First-principles data

Experiment gives NbO2 (I41/a) a volume of 11.71 Å³/atom (diffraction). PBEsol gives niobium dioxide (NbO2) (C2/m) a volume of 13 Å³/atom.
r2SCAN gives Ta2Li (P21/m) (remark: without LO-TO splitting) a top optical phonon of 385 cm-1.
r2SCAN predicts that LiScC (F-43m) has a lattice constant a of 5.318 Å, a density of 2.822 g/cm³ and a mean distance to the nearest neighbour of 2.303 Å.
PBEsol+SOC predicts that FeCo4Mn (P6/mmm) (uniaxial [0001] strain of -1.2%) (remark: doubtful) has a density of states within about 0.2 eV of the Fermi level of 1.530 states/eV per atom, a largest spin moment on one atom of 2.149 μB and a largest orbital moment on one atom, in size of 0.047 μB.